crystal  space group  system  method  remark  calculated E_gap [eV]  experiment
CsTeSe3  P21/c  -  HSE06  -  1.52  -
MnP-type FeAs(001) slab  -  5.9 Å film  HSEsol  not the ground state  0.00  bulk FeAs (Pnma): band gap = 0 eV (metallic, no gap)